Formula, Space group, Case, Theory, Result, lab value
orthorhombic FeAlF₅, "Immm, #71", -, PBE, volume per atom 12.2 Å^3/atom, volume = 11.71 Å³/atom (diffraction)
SnSi2Ge3, I-4m2, "(100) surface, 6.1 Å film, hydrogen-capped", MACE-MPA-0 (machine-learned potential), excess energy per unit surface area vs. the bulk and free H₂ molecules 0.212 J/m², -
rhombohedral TaCu(112̄0) surface, "R3̄m, #166", thickness t = 9.8 Å, ADP (force field), E_surf 2.22 J/m², -
orthorhombic TaTiO₄(010) surface, "Cmmm, #65", thickness t = 3.4 Å, PBE, max. atomic spin moment ms 0.581 Bohr magnetons, -